DFT results

Compound  Symmetry  System  Method  Remark  Result  experiment
MgBi2SnO6  Cm, No. 8  -  SevenNet-0 (machine-learned potential)  without LO-TO splitting  highest optical phonon frequency at Γ 627 cm^-1  -
PbB2GeO6  R-3, No. 148  -  PBEsol  -  minimum optical phonon frequency ω_min at the Γ point (imaginary modes negative) 87.99 cm^-1  -
Heusler FeCo2In  Fm-3m  +2% uniaxial strain along [111]  PBEsol  -  a-axis lattice constant 5.900 angstrom; mass density 9.334 g/cm³; mean nearest-neighbour (NN) spacing 2.537 angstrom; shortest In–X distance (X in the first shell) 2.548 angstrom; distance from In to its farthest first-shell neighbor 2.576 angstrom; strain averaged over the two transverse directions -0.558 %  unstrained FeCo2In (Fm-3m): a = 5.716 Å (diffraction)
1T-PdTe2  -  +2% isotropic strain within the (0001) plane  RPBE  -  calculated band gap 0.00 eV  unstrained PdTe2 (C6, P-3m1): band gap = 0 eV (a metal, no gap)
ordered In0.5Ga0.5As  P3m1, No. 156  +1.6% isotropic strain within the (0001) plane  MACE-MPA-0 (machine-learned potential)  -  minimum optical phonon frequency ω_min at the Γ point (imaginary modes negative) 39.98 cm^-1  -
InGaPSb  Pmm2  -1.2% biaxial strain in the (100) plane  PBE  -  distance from Sb to its farthest first-shell neighbor 2.789 angstrom; perpendicular strain ε_⊥ along the (100) normal 0.758 %  -
Si7C  P-43m, No. 215  +0.8% isotropic strain within the (111) plane  PW91  -  calculated band gap 0.00 eV  -
SrSnS3  Pnma, No. 62  +4.5% [100] uniaxial strain, lateral dimensions fixed  PBE+D3(BJ)  -  average electron effective mass 0.56 m_0  -
PbCd2ZnSe4  P3m1, No. 156  pressurized to 6 GPa  PET-OMAD-S (machine-learned potential)  -  cell volume per atom 25.8 Å³/atom  -
CdHgBeTe3  P3m1, No. 156  +1.5% [1-100] uniaxial strain, lateral dimensions fixed  RPBE  -  harmonic average of the effective mass of holes over crystal directions 0.159 m_0  -
Cu2Te  Fm-3m  at 6 GPa  PBE  -  minimum optical phonon frequency ω_min at the Γ point (imaginary modes negative) 115.1 cm^-1  -
Pb5C4Ge  P3m1, No. 156  pressurized to 2 GPa  r2SCAN  -  cell volume per atom 20.5 Å³/atom  -
LiMnRhO4  Imma, No. 74  -  PBE+U  -  highest spin moment of any atom 3.264 Bohr magnetons  -
corundum V2O3  R-3c  -  PBEsol  not the ground state  mass density 5.271 g/cm³; mean nearest-neighbour (NN) spacing 1.945 angstrom; a-axis lattice constant 4.813 angstrom; c lattice constant 14.12 angstrom; mean bond length between the V site and its 6 nearest neighbours 1.984 angstrom  density = 4.87 g/cm³ (293 K), a = 4.952, c = 14.005 Å (corundum, 298 K)
Dy2Sm3Mn3C  P63/mcm, No. 193  -  PBE  -  ΔH_f 0.20 eV per atom  -
BiSe  Fm-3m  at 3 GPa  rSCAN  -  cell volume per atom 27.5 Å³/atom  BiSe (Fm-3m) at ambient pressure: volume = 26.87 Å³/atom (diffraction)
MnCoTi2O6  R3, No. 146  -  MACE-MPA-0 (machine-learned potential)  not the ground state  minimum optical phonon frequency ω_min at the Γ point (imaginary modes negative) 128.9 cm^-1  -
WPb2  P6422  -  PBE  -  mass density 14.54 g/cm³; mean nearest-neighbour (NN) spacing 2.994 angstrom; a-axis lattice constant 5.570 angstrom; c lattice constant 7.627 angstrom; mean bond length between the Pb site and its 10 nearest neighbours 3.136 angstrom  -
In2AlAsSb2  Imm2, No. 44  -  r²SCAN+rVV10  doubtful: it includes the strain energy of another functional's geometry  ΔH_f -0.26 eV per atom  -
HfZrS2Se2  -  2D sheet, in-plane ε_xx = ε_yy = -1.5%  PBEsol  -  ionization potential 5.74 eV  -
ordered AlP0.8As0.2  Cm, No. 8  -  WC  -  harmonic average of the effective mass of holes over crystal directions 0.363 m_0  -
MgZnSe2  P3m1  -0.8% biaxial strain in the (0001) plane  PBEsol+D3(BJ)  without LO-TO splitting  highest optical phonon frequency at Γ 315 cm^-1  -
zinc-blende CuCl  F-43m  -0.75% biaxial strain in the (110) plane  HSE06  -  calculated min. direct gap 2.343 eV  unstrained CuCl (sphalerite, F-43m): band gap = 3.4 eV (4.2 K, direct)
WMoO4  P-6m2  -3% biaxial strain in the (0001) plane  optB88-vdW  -  calculated min. direct gap 1.429 eV  -